Computed values

formula & space group & case & functional & remark & result & experimental value \\
\hline
trigonal Sn₂CGe(11-20) surface & P3m1, No. 156 & 3.9 Å slab & PBEsol & doubtful: it includes the strain energy of another functional's geometry & specific surface energy 0.52 J m-2 & - \\
anticotunnite sodium monosulfide(010) surface & - & 10.8 Å slab & PBE & - & specific surface energy 0.41 J m-2 & - \\
ZnO & F-43m & (110) surface, 9.8 Å film & HSE06@PBE & - & calculated smallest valence-to-conduction band gap at the same k-point 2.696 eV & bulk ZnO (zinc blende, F-43m): band gap 3.27 eV \\
eta-AuSn₄ & Ccce, No. 68 & - & PET-OMat-S (machine-learned potential) & - & volume 26.4 Å³ per atom & AuSn4 (Aea2): volume 24.84 Å³/atom (diffraction) \\
CsRbScInF6 & F-43m & - & PBE & - & crystallographic density Dx 3.948 g cm⁻³; average nearest-neighbor distance 2.359 Å; unit-cell parameter a 9.390 Å; mean Cs–neighbor distance (12 nearest neighbors) 3.334 Å; mean Rb–neighbor distance (12 nearest neighbors) 3.334 Å & - \\
SrSbSe₃ & - & freestanding sheet & PBEsol & - & unit-cell parameter a 7.124 Å; average nearest-neighbor distance 2.635 Å; thickness excluding van der Waals radii 3.810 Å; mean Sb–neighbor distance (4 nearest neighbors) 2.580 Å & - \\
monoclinic Hf₅WMo₂N₈ & Pm, No. 6 & - & rVV10 & doubtful: it includes the strain energy of another functional's geometry & enthalpy of mixing ΔH_mix from the Pmn21 end members W₃MoN₄ and Hf₃MoN₄ -76.88 meV/atom & - \\
ZrTiGe2O8 & Immm & - & revPBE & - & calculated band gap Eg 1.52 eV & - \\
MnCoBiSb3 & Pm & - & PBE & - & net magnetization 0.36 μB/atom & - \\
MgZnO2 & P-6m2 & Ga substituting for Mg, 1 in 8 & r2SCAN & - & calculated largest gap near EF 1.659 eV; calculated gap between the highest occupied and lowest unoccupied levels 0.000 eV & MgZnO2 (alloy, P63mc): band gap 4.5 eV (film) \\
orthorhombic ordered GaP₀.₂₅As₀.₇₅ & Pmm2, No. 25 & neutral As vacancy (site 2 of 2), supercell of 32 atoms & PBE & doubtful & M_tot per cell 0.147 μB; largest local spin magnetic moment μ_spin 0.028 μB & - \\
marcasite-type ruthenium diantimonide(010) surface & Pnnm, No. 58 & 10.0 Å slab & PBEsol & - & specific surface energy 1.35 J m-2 & - \\